First-principles data

| Crystal | Symmetry | Functional | Remark | Result | lab value |
|---|---|---|---|---|---|
| Sr3Rh2Sb2(210) surface | #57 | r2SCAN+rVV10 | - | work function 2.9 eV | - |
| calcite-type MgCO3 | - | DFT-r2SCAN | - | volume 9 Å³ per atom | volume = 9.30 Å³/atom (diffraction) |
| SrLa2O4 | #227 | DFT-HSE06 | - | formation energy -3.3 eV per atom | - |
| SrMg2N2 | #164 | r2SCAN+rVV10 | - | formation energy -0.9 eV per atom | - |
| BaCaTi2O6 | #123 | derived from a search for surface states (r2SCAN) | may differ on a face or cut of like energy; the crystal distorts in a learned potential | share of the crystal's semilocal gap that the face keeps 97 % | - |
| Sr4Sn11MoO16 | #1 | r2SCANh | - | density 5.62 g/cm³; energy above competing phases 198 meV/atom | - |
| NaCaAlSi2O7 | Cmm2 | DFT-HSE06 | - | calculated band gap 6.5 eV | - |
| Sc3SiTe2 | #12 | DFT-r2SCAN | - | elongation of the equilibrium shape 1.01; flatness of the equilibrium shape 1.001; share of the equilibrium shape on its main form of face 67 %; mean surface energy of the equilibrium shape 0.57 J/m²; formation energy of a 5 nm particle -1.071 eV per atom; sphericity of the equilibrium shape 0.81 | - |